First-principles data

mBJ predicts that KTlC$_{2}$O$_{6}$ [R-3, rhombohedral] has a computed E$_{g}$ (direct) of 4.076 eV. r2SCAN predicts that Ga$_{3}$B$_{2}$SbN$_{3}$As$_{3}$ [P31m, trigonal] (at 1.5 GPa) has a cell parameter a of 6.043 Å, a cell parameter along the c axis of 5.579 Å, a D$_{calc}$ of 5.829 g/cm³, a nearest-neighbor distance averaged over all atoms of 1.905 Å, a smallest first-neighbour distance of nitrogen of 1.520 Å and a longest N–X distance (X = first-shell neighbor) of 2.282 Å. WC predicts that TiRuNi$_{2}$Si$_{5}$ [P3m1, trigonal] has a computed VBM–CBM gap of 0.0 eV. PBEsol gives CoAu$_{3}$ [I4/mmm, tetragonal] (remark: not the ground state) a net magnetization of 0.4 μB per atom. HSE06 gives NbVF6 [I4/mmm] (-1% biaxial strain in the (110) plane) a net magnetization of 0.0 μB per atom. r2SCAN-L gives VSn2TaTe7Se [Pm] (at 4 GPa) a computed VBM–CBM gap of 0.0 eV. HSE06 gives VSe [P63/mmc] (-2% biaxial strain in the (0001) plane) (remark: not the ground state) an average volume per atom of 19 Å³/atom. In the lab, unstrained VSe (P63/mmc) shows a volume of 16.59 Å³/atom (diffraction). r2SCAN gives CaHfCl$_{6}$ [R-3, rhombohedral] a c$_{33}$ of 40.68 GPa, a c$_{44}$ of 19.52 GPa, a Hill-averaged Poisson ratio of 0.219, a polycrystalline longitudinal sound velocity of 3.331 km/s, a polycrystalline transverse sound velocity of 1.998 km/s and a Debye temperature from elastic wave velocities of 219.8 K.